Compound & Symmetry & Method & Calculated band gap [eV] & expt. \\
\hline
CsPuTeO$_6$ & Imma, no. 74 & HSE06 & 2.2 & - \\
KMgAsI6 & P312 & HSE06 & 3.1 & - \\
Sc2MgSiC & P4/mmm & HSE06 & 0.0 & - \\
RaPt2O6 & P-31m & HSE06 & 0.0 & - \\
BaMg$_9$Au$_2$ & I4$_1$/amd, no. 141 & r²SCAN & 0.0 & - \\
Ru$_2$Ge$_3$ & P$\bar{4}$c2, no. 116 & HSE06 & 0.8 & band gap 0.34 eV (tetragonal high-temperature phase, high-temperature phase, gap derived from resistivity, resistivity vs temperature) \\
Rh$_4$AgGa$_5$ & P4/mmm, no. 123 & r²SCAN & 0.0 & - \\
CaFe2O4-type SrIn$_2$O$_4$ & - & HSE06 & 3.5 & band gap 3.67 eV (orthorhombic, powder, diffuse reflectance) \\
NbSn$_2$ & Fddd, no. 70 & r²SCAN & 0.0 & band gap 0 eV (a metal, no gap) \\
K$_2$AgIrBr$_6$ & R$\bar{3}$, no. 148 & HSE06 & 2.1 & - \\
C$_{12}$H$_{18}$Cl$_4$N$_2$OZn & P$\bar{1}$, no. 2 & r2SCAN+rVV10 & 4.6 & - \\
Ag$_6$ZnF$_{12}$ & R$\bar{3}$, no. 148 & HSE06 & 0.0 & - \\